Within DFT (r2SCAN), the (101) surface of Sc5Ag4Zn (P4/mmm) (6.6 Å film) (remark: doubtful) is found to have a density of states within about 0.2 eV of the Fermi level of 0.785 states/eV per atom. Experiment gives bulk BaZrO3 (Pm-3m) a band gap of 5.1 eV (powder, UV-vis diffuse reflectance). The (10-10) surface of BaZrO3 (R-3c) (6.8 Å film) was studied in DFT-PBEsol, where its calculated band gap equals 3.98 eV. Within rVV10, WMo4S10 (Cm) (remark: without LO-TO splitting) is found to have a highest zone-center phonon of 438 cm⁻¹. Within hybrid DFT (HSE06), AgAu₃Sb₄Te₄ (Cm) (remark: doubtful: it relaxed to a cell whose proportions differ from the given one's by over 8%) is found to have a volume of 28.6 Å³ per atom. An Ag substitutional on Ti (Ag(Ti)) in Hf₂NbTi₂C₅ (R3̄m) (1 in 8) was studied in SCAN+rVV10, where its density of states within about 0.4 eV of the Fermi level equals 0.282 states/eV per atom. Within DFT (r2SCAN), a (101̄0)-oriented surface of VMoSi (P6̄2m) (23.0 Å film) is found to have a density of states within about 0.2 eV of the Fermi level of 0.560 states/eV per atom. The (10-10) surface of Mg3ZnAl3Ge2 (P-62m) (5.8 Å film) was studied in hybrid DFT (HSE06) (remark: doubtful), where its work function equals 4.30 eV. Within DFT (r2SCAN), a (010)-oriented surface of InSb₃Se₆ (P2₁/m) (6.1 Å film) (remark: doubtful: it includes the strain energy of another functional's geometry) is found to have a surface energy of 0.42 J/m². A (112̄0)-oriented surface of CrNbCN (R3m) (9.2 Å film) was studied in DFT-PBEsol, where its mean distance to the nearest neighbour equals 1.941 Å, its distance between the film's outermost nuclei equals 7.655 Å and its shortest distance between two atoms equals 1.761 Å. Neutral interstitial Ar (Arᵢ) in La₂Ir₄CoAs₃ (P4̄m2) (30-atom cell, from the pure elements) was studied in DFT (r2SCAN) (remark: doubtful), where its formation energy equals 7.88 eV. Within HISS, a (110)-oriented surface of RbTlS (C2/m) (4.2 Å film) is found to have a calculated band gap of 2.62 eV. A Cl substitutional on Se (Cl(Se)) (site 1 of 2) in Cu₃PSSe₃ (Cm) (1 in 12) was studied in hybrid DFT (HSE06) (remark: doubtful: it includes the strain energy of another functional's geometry), where its substitution energy equals 0.30 eV. Hf₃ZrTi₄Ge₄ (Amm2) was studied in SG4, where its density of states within about 0.4 eV of the Fermi level equals 0.905 states/eV per atom. A vanadium substitutional on Ta (site 3 of 3) in TiTaC₂ (P4mm) (1 in 12) was studied in hybrid DFT (HSE06), where its density of states within about 0.4 eV of the Fermi level equals 0.234 states/eV per atom. A Ni substitutional on Sn (Ni(Sn)) in cadmium tin diphosphide chalcopyrite (1 in 8) was studied in r²SCAN+rVV10, where its substitution energy equals 1.57 eV. Pd substituting for Pt (next to 5 Al and 7 Pt) in Pt5Al3 (Pbam) (1 in 20) was studied in DFT (r2SCAN), where its density of states within about 0.4 eV of the Fermi level equals 0.276 states/eV per atom.